- Pt3PdSiGe3 in I4mm: r2SCAN energy of formation -0.4 eV/atom
- Sn2Zr2S4TeSe3, 2D sheet: PBEsol energy of formation -0.8 eV/atom
- eta-Sn4Au in Ccce: PBE energy of formation -0.1 eV/atom; vs experimental value: Sn4Au (phase not stated): formation enthalpy = -9.25 kcal/mol (298.15 K)
- NiAs-type CrSb in P63/mmc: PBE energy of formation 0.1 eV/atom; vs experimental value: formation enthalpy = -6 kJ/mol (give or take 0.028, at 298 K, by direct synthesis calorimetry)
- cuprite (Cu2O): vdW-DF-cx (remark: doubtful: it includes the strain energy of another functional's geometry) energy of formation -0.4 eV/atom; vs experimental value: formation enthalpy = -166.7 kJ/mol (cubic, 298 K)
- Ta3N5 in Cmcm: PW91 (remark: doubtful: it includes the strain energy of another functional's geometry) energy of formation -1.3 eV/atom; vs experimental value: formation enthalpy = -849.8 kJ/mol (powder, high-temperature oxide melt drop solution calorimetry)
- Sn3SiO8 in C2: PBEsol (remark: doubtful: it includes the strain energy of another functional's geometry) energy of formation -1.7 eV/atom
- Mo2HfSi6 in C222: optB88-vdW (remark: doubtful: it includes the strain energy of another functional's geometry) energy of formation -0.3 eV/atom
- CuNiCo in P3m1: PET-OMat-S (machine-learned potential) energy of formation 0.1 eV/atom
- Al3PAsSb in P3m1: r2SCAN energy of formation -0.5 eV/atom
- NiPtV in Imm2: PBEsol (remark: doubtful: it includes the strain energy of another functional's geometry) energy of formation -0.4 eV/atom
- SnGeBi4Se8 in Cm: LDA (remark: doubtful: it includes the strain energy of another functional's geometry) energy of formation -0.4 eV/atom
- Al3Tl3Se5Te in Cm: PBE+D3(BJ) energy of formation -0.4 eV/atom
- WAs2 in C2/m: r2SCAN (remark: doubtful: it includes the strain energy of another functional's geometry) energy of formation -0.1 eV/atom
- Ti2HfN3 in Immm: PBE (remark: doubtful: it includes the strain energy of another functional's geometry) energy of formation -1.8 eV/atom
- Pb2Cs2Cl3Br3 in Amm2: PW91 energy of formation -1.7 eV/atom
- InTe in P63/mmc, 2D sheet, 1-layer: r2SCAN+rVV10 energy of formation -0.4 eV/atom
- C40 CrSi2: r2SCAN energy of formation -0.2 eV/atom; vs experimental value: formation enthalpy = -24 kcal/mol, or -0.347 eV/atom (C40)
- SnSb2Te4 in R-3m, 2D sheet, 1-layer: r2SCAN+rVV10 (remark: doubtful: it includes the strain energy of another functional's geometry) energy of formation -0.1 eV/atom
- Al2Ga in Immm: PET-OMAD-S (machine-learned potential) energy of formation 0.0 eV/atom
- Al3Ni2Pt in Cmmm: AM05 (remark: doubtful: it includes the strain energy of another functional's geometry) energy of formation -0.8 eV/atom
- InSb in Pmmn: PBE energy of formation 0.0 eV/atom; vs experimental value: InSb (F-43m): formation enthalpy = -30.5 kJ/mol
- L12 InSc3: PBEsol energy of formation -0.3 eV/atom
- Sn2TiHfO8 in Imm2: MACE-MPA-0+D3(BJ) (machine-learned potential) energy of formation -2.7 eV/atom
- Pt3CrSe8 in P2/m, 2D sheet, 1-layer: LDA (remark: doubtful: it includes the strain energy of another functional's geometry) energy of formation -0.3 eV/atom
- Ga4As3Sb in Pmm2: LDA (remark: doubtful: it includes the strain energy of another functional's geometry) energy of formation -0.3 eV/atom
- 1T-TaS2: LDA energy of formation -1.2 eV/atom; vs experimental value: TaS2 (phase not stated): formation enthalpy = -354 kJ/mol (298.15 K)
- TiZrSr2O6 in P4/mmm: PBE energy of formation -3.2 eV/atom
- Mo2W2Se3Te5 in Pm: r2SCAN+D3(BJ) energy of formation -0.3 eV/atom
- 3R-WS2 in R3m: PET-OMAD-S+D3(BJ) (machine-learned potential) energy of formation -1.0 eV/atom; vs experimental value: WS2 (C7, P63/mmc): formation enthalpy = -259.4 kJ/mol, or -0.8962 eV/atom (298.15 K)
- tetragonal SrHfO3 in I4/mcm: r2SCAN (remark: doubtful: it includes the strain energy of another functional's geometry) energy of formation -3.7 eV/atom; vs experimental value: SrHfO3 (monoclinic): formation enthalpy = -1783.6 kJ/mol (298 K)
- alpha-V2O5 in Pmmn: LDA (remark: doubtful: it relaxed to a cell whose proportions differ from the given one's by over 8%) energy of formation -2.5 eV/atom; vs experimental value: formation enthalpy = -1559 kJ/mol (298 K)